With DFT-HSE06, we obtain for K3CePu2O9 in Cm a theoretical E_g (direct) of 2.16 eV.

Calculations on Eu3AuO6 in P-1 with DFT-r2SCAN yield a 44 component of the elastic stiffness tensor in Voigt notation of 51.0 GPa, a 55 component of the elastic stiffness tensor in Voigt notation of 73.4 GPa, a 66 component of the elastic stiffness tensor in Voigt notation of 51.5 GPa, a 14 component of the elastic stiffness tensor in Voigt notation of 2.7 GPa, a 15 component of the elastic stiffness tensor in Voigt notation of -9.3 GPa and a 16 component of the elastic stiffness tensor in Voigt notation of -3.9 GPa.

Calculations on MgPd8Te2 in C2/m with DFT-r2SCAN yield a 11 component of the elastic stiffness tensor in Voigt notation of 99.6 GPa, a 12 component of the elastic stiffness tensor in Voigt notation of 87.1 GPa, a 13 component of the elastic stiffness tensor in Voigt notation of 88.9 GPa, a 22 component of the elastic stiffness tensor in Voigt notation of 160 GPa, a 23 component of the elastic stiffness tensor in Voigt notation of 121 GPa and a 33 component of the elastic stiffness tensor in Voigt notation of 218 GPa.

With r²SCAN+U, we obtain for NiCr7O12 in R3c a volume of 10 Å³ per atom.

With DFT-r2SCAN, we obtain for Au2Zn2In in I4/mmm a width of the hyperbolic frequency range of 0.00 eV and an interband ε_2 averaged over 800–2500 nm of 53.

Calculations on Ti2Rh2Zn in Immm with DFT-r2SCAN yield a formation enthalpy of -0.6 eV per atom.

Calculations on Sm3NiGaS7 in P63 with DFT-r2SCAN (remark: 4f levels left out) yield an E above hull of 0.0 meV/atom, a density of 5.25 g/cm^3 and a μ_net without 4f moments of 0.00 μB per formula unit.

Calculations on BiMgTaO5 in P21/c with DFT-r2SCAN yield an electron DOS effective mass of 2.0 m0, an electron effective density of states (Nc) at room temperature of 7.2e+19 per cm³, a gap to the next-higher conduction band of 0.25 eV, a m_h* of 2.9 m0, a hole density-of-states effective mass of 6.1 m0 and an effective DOS N_v (T = 300 K) of 3.8e+20 per cm³.

With DFT-r2SCAN, we obtain for VCrGe in Pnma a mean Bader effective charge Q_B of V of 0.73 e, a mean Bader effective charge Q_B of Cr of 0.40 e and a mean Bader effective charge Q_B of Ge of -1.13 e.

Calculations on Fe2Ni5Rh5 in C2/m with DFT-r2SCAN yield a volume of 12 Å³ per atom.

Calculations on NaInGe2O6 in C2/c with DFT-r2SCAN yield an energy separation between the two highest valence bands of 0.08 eV.

With DFT-r2SCAN, we obtain for K2Np3O8(TeO3)2 in P-1 a volume of 17 Å³ per atom.

With DFT-HSE06, we obtain for Na2CoAuO4 in Amm2 a theoretical E_g (direct) of 3.53 eV and a theoretical E_g (with SOC) of 3.46 eV.

Calculations on Tl2SrZrSe4 in P2/m with r²SCAN+rVV10 yield a mean Bader effective charge Q_B of Tl of 0.57 e, a mean Bader effective charge Q_B of Sr of 1.47 e, a mean Bader effective charge Q_B of Zr of 2.04 e and a mean Bader effective charge Q_B of Se of -1.16 e.

With r²SCAN+U, we obtain for Cu2Mn3Cr(PO4)6 in P1 a n(P 3p) per atom summed over filled states of 1.0, a normalized first moment of the occupied P 3p projected density of states about the VBM of -6.06 eV, a n(O 2p) per atom summed over filled states of 5.0 and a normalized first moment of the occupied O 2p projected density of states about the VBM of -3.90 eV.

Calculations on KTbSiS4 in P21 with r²SCAN+rVV10 yield a volume of 24 Å³ per atom.

With DFT-HSE06, we obtain for Si(SO4)2 in C2/m a theoretical E_g (direct) of 7.56 eV and a theoretical E_g (with SOC) of 7.39 eV.

With DFT-r2SCAN, we obtain for Ta5Nb6Au in Immm a bare Drude plasma energy of 5.11 eV, a smallest principal Drude plasma energy ħω_p of 4.41 eV, a lowest plasmon excitation energy of 13.90 eV, a −ε′/ε″ (633 nm) of 0.34, a solar absorptivity of the opaque material of 32 % and a VLT (10 nm film) of 21 %.

With r²SCAN+rVV10, we obtain for K4CoP2S8 in P-1 an electron band mass of 8.70 m0.

With DFT-r2SCAN, we obtain for Mg4In7Bi in C2/m a volume of 25 Å³ per atom.

With DFT-r2SCAN, we obtain for Ca2AgAu in Amm2 a theoretical band gap of 0.0 eV.

With r²SCAN+rVV10, we obtain for (C6H8N2)(C6I2F4) in P-1 a volume of 12 Å³ per atom. As measured, (C6H8N2)(C6I2F4) (P-1) has a volume of 12.79 Å³/atom (106 K, diffraction).

Calculations on RhPd5In6 in Cmmm with DFT-r2SCAN yield a mean Bader effective charge Q_B of Rh of -0.75 e, a mean Bader effective charge Q_B of Pd of -0.61 e and a mean Bader effective charge Q_B of In of 0.63 e.

Calculations on K2Na4BiSb in P-6m2 with r²SCAN+rVV10 yield an E above hull of 98 meV/atom, a cohesive energy per atom of 1.93 eV per atom, a density of 2.99 g/cm^3 and a formation energy with SOC of -0.458 eV per atom.